DFT results

## SnSiO4 in Pmn21, +2.4% biaxial strain in the (001) plane
rigid-ion Morse (force field) results
strain energy: 13.74 meV/atom
average in-plane normal stress (+ tensile, − compressive): 8.776 GPa

## ordered Ga₀.₂₅Al₀.₇₅P₀.₇₅As₀.₂₅ in No. 8, +2% equibiaxial strain in (001), other strain components zero
DFT-PBEsol results
mean distance to the closest neighbouring atom: 2.403 Å
minimum first-shell coordination distance d_min of Al: 2.380 Å
maximum distance from Al to its first-shell neighbors: 2.489 Å

## rubidium copper titanium nitride RbCuTiN₂ in No. 115, -1.5% [100] uniaxial strain
DFT-PBEsol results
theoretical smallest direct gap: 1.158 eV

## Ca2HfZrO6 in P4/mmm
HSE03 results
theoretical Eg: 4.77 eV

## vanadium molybdenum oxide V₂Mo₂O₁₁ in No. 166, -1% [0001] uniaxial strain
PBE+D3(BJ) results
theoretical smallest direct gap: 0.750 eV

## Ti₅Al₂C₃ MAX phase
DFT-PBEsol results
heat of formation: -0.81 eV/atom

## tantalum tungsten carbide TaWC in No. 156
DFT-PBEsol results
heat of formation: -0.39 eV/atom

## 2H-CuAlO₂ in No. 194, under biaxial strain of -3.6% in the (0001) plane
DFT-PBE results
remark: without LO-TO splitting
ω_max(Γ): 859 cm⁻¹
lab value: unstrained CuAlO2 (delafossite 3R, R-3m): highest zone-centre phonon 773 cm⁻¹ (powder, 300 K, Raman spectroscopy)

## cadmium manganese chloride CdMnCl₄, two-dimensional structure, uniaxial strain εyy = +1%, y in-plane and ⊥ shortest lattice vector
PET-OMat-S (machine-learned potential) results
strain energy: 0.343 meV/atom
2D uniaxial stress σ (positive in tension): 0.262 N/m

## ReSn2S6 in P-3m1
DFT (LDA) results
density of states within about 0.2 eV of the Fermi energy: 0.357 states/eV per atom
electron spin polarization in an energy window around EF: 27.27 %
largest single-site spin moment (m_max): 0.548 μ_B

## Cu-Pt-Ni compound Cu₅Pt₃Ni₂ in No. 10
MACE-MPA-0 (machine-learned potential) results
heat of formation: -0.06 eV/atom

## hcp Gd
PBEsol+SOC results
remark: doubtful
density of states within about 0.2 eV of the Fermi energy: 2.472 states/eV per atom